Task: estimate the RPBE result for the (115) surface of Ni15Zn4Al (space group P4/mmm) (remark: on (115), O next to Al and Ni, H to Ni).
Answer: dissociative chemisorption energy of H₂O with fragments on neighbouring sites at the RPBE level -0.86 eV

Task: estimate the r2SCAN result for Ta₂Ga(312) surface (space group #140).
Answer: surface energy γ 2.64 J m-2

Task: estimate the r2SCAN+U result for Fe₁₉Si₁₂O₄₈ (space group #2).
Answer: formation energy per atom -2.27 eV/atom

Q: What does HSE06 give for Ag4Sn3Se8 (space group P4132)?
A: The calculated Eg is 0.14 eV.

Q: What does r2SCAN give for the (0001) surface of Bi2Mg4O9 (space group P-3c1)?
A: The r2SCAN E_ads(H₂, molecular) is -0.12 eV.

Task: estimate the r2SCAN result for PaOs(010) surface (space group #63).
Answer: surface energy γ 1.36 J m-2

Task: estimate the r2SCAN result for KSrCeBiO₆ (space group #2).
Answer: mass per unit volume 6.17 g cm⁻³, signed distance to the hull of all other phases (positive above) -7 meV/atom and atomization energy per atom 4.99 eV/atom

Q: What does r2SCAN give for TcBe₁₆Sn₈Ge₇As₃₂ (space group #81)?
A: The K0 is 72 GPa.

Q: What does RPBE give for La₂Ni₁₂P₇(101̄0) surface (space group #174)?
A: The RPBE ΔE_ads(*H) is -0.51 eV, the RPBE ΔE_ads(*S) is -1.74 eV and the DFT-RPBE ΔΔE_ads(H − S) is 1.23 eV.

Q: What does r2SCAN give for V₄Al₂CN(101̄0) surface (space group #164)?
A: The work function φ is 4.16 eV.

Task: estimate the HSE06 without dispersion (on r2SCAN+D4's structures) result for AgAuCl4 (space group C2/c) (scheme: MBD-FI, parts: layers).
Answer: HSE06 exfoliation energy without dispersion correction -1.7 meV/Å²

Task: estimate the an optimally tuned hybrid (PBE-based, with a spin-orbit correction) result for CsAlTe₂ (space group #140).
Answer: calculated direct–fundamental bandgap difference (optimally tuned hybrid functional) 0.59 eV

Task: estimate the HSE06 result for CuInSiS₄ (space group #82).
Answer: calculated direct gap Eg^dir 2.84 eV and calculated Eg^SOC 2.81 eV

Q: What does r2SCANh give for LaBi16Sc15O48 (space group R3) (remark: with spin-orbit coupling)?
A: The signed distance to the hull of all other phases (positive above) is 59 meV/atom.

Q: What does r2SCAN give for Lu₂CoGa₃ (space group #164)?
A: The highest magnetic moment on any atom is 1.63 μ_B and the absolute value of the spin polarization at EF is 0.00 %.

Q: What does r2SCAN give for K₂AlF₅ (space group #123)?
A: The volume per atom is 16.1 Å^3/atom.
When K2AlF5 (P4/mmm) is measured, the volume is 16.45 Å³/atom (diffraction).